[DFT (r2SCAN)] HfPo(001) (space group No. 225), 5.9 Å film (remark: doubtful): near-Fermi-level density of states (DOS, window half-width ≈ 0.2 eV) = 1.028 states/eV per atom
[rev-vdW-DF2] Ti4WIn3 (space group No. 123), neutral tungsten-on-indium antisite (WIn) (13-fold site), 32-atom cell, from the pure elements (remark: doubtful: it includes the strain energy of another functional's geometry): defect formation enthalpy ΔHf = 0.3 eV
[hybrid DFT (HSE06)] Pt3Au2 (space group No. 164), silver on the gold site (AgAu), 1 in 14 (remark: doubtful: it includes the strain energy of another functional's geometry): substitution energy E_sub = -0.3 eV
[hybrid DFT (HSE06)] Pd5Sn (space group Cmmm), (010) surface, 11.4 Å film: work function = 4.8 eV
[DFT (r2SCAN)] Y5S6 (space group No. 12): cell length a = 6.767 angstrom, cell length b = 11.70 angstrom, cell parameter along the c axis = 6.739 angstrom, theoretical density = 4.206 g cm⁻³, average nearest-neighbour interatomic distance = 2.743 angstrom, conventional unit cell angle β = 109.5 deg
[MACE-MPA-0+D3(BJ) (machine-learned potential)] EuI2 (space group Pbca): enthalpy of formation = -2.0 eV/atom [experiment: EuI2 (P21/c): formation enthalpy = -574.6 kJ/mol (298 K, Knudsen effusion)]
[DFT (PBEsol)] Hf2Cu3Ga (space group Fmmm): enthalpy of formation = -0.3 eV/atom
[DFT (PBEsol)] RhNi7 (space group Fm-3m), Pd substituting for Ni (next to 10 Ni and 2 Rh), 1 in 28: near-Fermi-level density of states (DOS, window half-width ≈ 0.4 eV) = 1.524 states/eV per atom, spin polarization around the Fermi energy = -52.17 %, net spin magnetization integrated over the cell = 20.98 μ_B, largest local spin magnetic moment μ_spin = 0.800 μ_B
[hybrid DFT (HSE06)] TiSnS4 (space group Imma), (110) surface, 10.0 Å film: electron affinity = 5.1 eV
[DFT (r2SCAN)] Fe2P2O7(010) (space group No. 12), 4.0 Å film: average nearest-neighbour interatomic distance = 1.612 angstrom, vertical distance between the film's topmost and bottommost nuclei = 2.526 angstrom, closest atom–atom distance = 1.522 angstrom
[PBEsol+DMFT] Co2FeAl (space group Fm-3m), Cu substituting for Al, 1 in 8: largest long-lived d-shell local moment in the paramagnetic state = 2.541 μ_B, max. instantaneous d moment = 2.760 μ_B
[hybrid DFT (HSE06)] MnFe6Ga6 (space group Immm), neutral Ga vacancy (6-fold site), 26-atom cell, from the pure elements (remark: doubtful: it includes the strain energy of another functional's geometry): defect formation enthalpy ΔHf = 3.2 eV